DFT results

β′-molybdic anhydride, at 4.5 GPa by DFT-LDA -> calculated smallest direct gap 1.881 eV [expt.: MoO3 (orthorhombic alpha-MoO3, Pnma): smallest direct gap 3.2 eV (nanostructure, diffuse reflectance spectroscopy)]
OsGe (space group P2_13, no. 198) by DFT-LDA -> calculated smallest direct gap 0.345 eV
zinc blende cadmium(II) telluride (space group F-43m, no. 216) by B3LYP -> calculated smallest direct gap 1.766 eV [expt.: band gap 1.5 eV (zinc blende)]
Al4N3P (space group Cm, no. 8), at the lattice parameters of Ga4N3P by HSE06 hybrid DFT -> calculated smallest direct gap 1.115 eV, median of the optical transition energies 7.449 eV